{"compound": "CdP2", "space_group": "Pna21", "system": "-1% uniaxial strain along [010]", "method": "r2SCAN50", "theoretical band-gap energy [eV]": 4.25, "experiment": "unstrained CdP2 (P43212): band gap 2.06 eV (single crystal, 300 K)"}
{"compound": "Li2Bi2O2SSe", "space_group": "P4mm, no. 99", "method": "r²SCAN", "remark": "doubtful: it includes the strain energy of another functional's geometry", "E_f [eV/atom]": -1.24}
{"compound": "Ti4TaCo3", "space_group": "P4/mmm, no. 123", "system": "uniaxially strained by +1.6% along [110]", "method": "rMS-RPBEl", "near-Fermi-level density of states (DOS, window half-width ≈ 0.2 eV) [states/eV per atom]": 0.989, "strain energy [meV per atom]": 1.514, "σ (uniaxial, tension positive) [GPa]": 2.581}
{"compound": "BaRuTe", "space_group": "P-6m2, no. 187", "method": "N12", "remark": "doubtful", "⟨v_F⟩ [10⁵ m/s]": 2.812}
{"compound": "CaPbCdO2Cl2", "space_group": "Cm", "method": "r²SCAN", "lowest Γ-point phonon frequency excluding acoustic modes (imaginary reported as negative) [cm-1]": 64.71, "one-third of the trace of the high-frequency dielectric tensor": 3.900, "long-wavelength index of refraction (isotropic average)": 1.975}
{"compound": "half-Heusler lithium zinc phosphide", "system": "under 9 GPa", "method": "LDA", "cell volume per atom [Å³ per atom]": 13.3, "experiment": "LiZnP (F-43m) at ambient pressure: volume 16.08 Å³/atom (diffraction)"}
{"compound": "Sc2Pd2Zn", "space_group": "Immm", "system": "on the lattice of Sc2Ni2Zn", "method": "r2SCAN+rVV10", "near-Fermi-level density of states (DOS, window half-width ≈ 0.2 eV) [states/eV per atom]": 0.570}
{"compound": "W2OF8", "space_group": "C2/m, no. 12", "system": "+2.4% equibiaxial strain in (001)", "method": "LDA", "cell volume per atom [Å³ per atom]": 14.3}
{"compound": "SnGeSSe", "space_group": "Pmmn", "system": "at 0.5 GPa", "method": "LDA", "cell volume per atom [Å³ per atom]": 22.0}
{"compound": "Be2Cd2SeTe3", "space_group": "Amm2, no. 38", "method": "PBEsol", "harmonic average of the effective mass of holes over crystal directions [m0]": 0.227, "G_H [GPa]": 23.02, "Hill Young's modulus E_H [GPa]": 60.18, "VRH Poisson's ratio": 0.307, "polycrystalline longitudinal sound velocity [km s⁻¹]": 3.848}
{"compound": "Ti2TaSi2", "space_group": "P4/mbm, no. 127", "method": "SevenNet-0 (machine-learned potential)", "elastic tensor component C44 [GPa]": 85.33, "VRH Poisson's ratio": 0.307, "polycrystalline longitudinal sound velocity [km s⁻¹]": 6.013, "aggregate shear-wave velocity V_S [km s⁻¹]": 3.173, "elastic Debye temperature θ_D [K]": 424.7}
{"compound": "Ti3Ta3Si4", "space_group": "Amm2, no. 38", "method": "PET-OMAD-S (machine-learned potential)", "lowest Γ-point phonon frequency excluding acoustic modes (imaginary reported as negative) [cm-1]": 98.58}